[HSE06] RaPdCl₆ (space group R3̄m): calculated E_gap = 1.86 eV
[PBEsol] Pb₄SSe₂Te (space group R3m) (remark: doubtful: the gap is so narrow that the bands may be inverted): mh* (harmonic average over directions) = 0.103 m_0
[r²SCAN] Sr₂GeSiN₄ (space group I4̄): static dielectric constant κ = 14.1
[LDA (VWN)] Cu₂NiIn (space group P4/mmm): mean density of states in a window of roughly ±0.2 eV centred on EF = 0.484 states/eV per atom, average band velocity magnitude at EF = 5.961 10⁵ m/s
[HLE17] SnHg₂Zn₂Te₅ (space group R3m): calculated E_gap = 0.51 eV
[PBEsol] mercury indium selenide (HgIn₂Se₄) (space group P4̄2m) (remark: without LO-TO splitting): top zone-centre optical mode = 206 cm-1
[HSE03] MgCu₄P₂ (space group P4₂/mnm), -0.8% (001) biaxial strain: calculated E_gap = 0.00 eV
[DD-PBE0] In₃AlP₄ (space group R3m), shear strain of +1.5% between the [112̄0] and [0001] directions: calculated direct gap Eg,dir = 1.725 eV [experiment: In3AlP4 (alloy, P63mc): band gap = 2.05 eV (nanostructure, 300 K, cathodoluminescence)]
[PET-MAD-S 1.6 (machine-learned potential)] ScPdAg (space group Cmcm), shear strain of +4.5% between the [010] and [100] directions: lowest q = 0 optical phonon frequency ν_opt (minus sign if imaginary) = 59.20 cm-1
[PBEsol] SnGeS₄ (space group Cmmm): lowest q = 0 optical phonon frequency ν_opt (minus sign if imaginary) = -90.39 cm-1
[evGW0@r2SCAN] NaPt₂Te₃ (space group R3̄m): calculated E_gap = 0.95 eV
[PET-OMat-S+D3(BJ) (machine-learned potential)] Rb₂HfI₆ (space group R3̄) (remark: without LO-TO splitting): top zone-centre optical mode = 150 cm-1
[PET-MAD-S 1.6 (machine-learned potential)] SnGeSe₄ (space group P4̄2c): modulus of rigidity (Hill average) = 11.52 GPa, VRH-averaged elastic modulus E = 29.80 GPa, c11 = 36.84 GPa, c12 = 8.98 GPa, c13 = 24.37 GPa, c33 = 38.89 GPa
[PBEsol] K₅PS (space group P4/mmm) (remark: doubtful): mean electronic dielectric constant ε∞ = 5.288, long-wavelength index of refraction (isotropic average) = 2.300
[r²SCAN] Ge₃CO₈ (space group P1), with the lattice vectors of Si₃CO₈: lowest q = 0 optical phonon frequency ν_opt (minus sign if imaginary) = 25.41 cm-1
[PBEsol+DMFT] CaNbNO₂ (space group I4cm): calculated E_gap = 2.31 eV [experiment: CaNbNO2 (Pnma): optical gap = 1.9 eV (powder, diffuse reflectance onset)]